DFT-HSE06 run on Th3N4 (thorium(IV) nitride) (R-3m) finished: cell parameter a = 3.859 angstrom, c = 27.358 angstrom [expt.: a = 3.871, c = 27.385 Å (Al4C3 type, 298 K, X-ray powder diffraction)]
RPBE run on L12 FePd3 (Pm-3m) finished: cell parameter a = 3.927 angstrom [expt.: a = 3.851 Å (cP4, L1_2 type)]
HSE06+D3 run on dwornikite (NiSO4·H2O) (remark: D3 may have made this false) finished: cell parameter a = 6.717 angstrom, cell parameter along the b axis = 7.648 angstrom, c = 7.387 angstrom, unit cell parameter beta = 116.91 ° [expt.: a = 6.829, b = 7.605, c = 7.463 Å (monoclinic kieserite type (alpha), single crystal, 293 K, C2/c setting, single-crystal XRD, on the paper's own axes)]
PBE0 run on alpha-iron tetraphosphide finished: cell parameter a = 4.610 angstrom, cell parameter along the b axis = 13.576 angstrom, c = 6.973 angstrom, unit cell parameter beta = 101.52 °
r2SCAN+rVV10 run on cubic silicon nitride finished: cell parameter a = 7.723 angstrom [expt.: a = 7.738 Å (spinel-type high-pressure modification)]
vdW-DF-cx run on orthorhombic beryllium silicon nitride finished: cell parameter a = 4.987 angstrom, cell parameter along the b axis = 5.760 angstrom, c = 4.690 angstrom [expt.: a = 2.869, c = 4.668 Å (mean value; basic cell, superstructure ignored, on the paper's own axes)]
OFR2 run on P2Se5 (phosphorus pentaselenide) (P21/c) finished: cell parameter a = 6.933 angstrom, cell parameter along the b axis = 20.401 angstrom, c = 5.703 angstrom, unit cell parameter beta = 113.47 °
SCAN run on wolframite-type magnesium tungstate (P2/c) finished: cell parameter a = 4.661 angstrom, cell parameter along the b axis = 5.676 angstrom, c = 4.902 angstrom, unit cell parameter beta = 90.42 ° [expt.: a = 4.689, b = 5.675, c = 4.929 Å (on the paper's own axes)]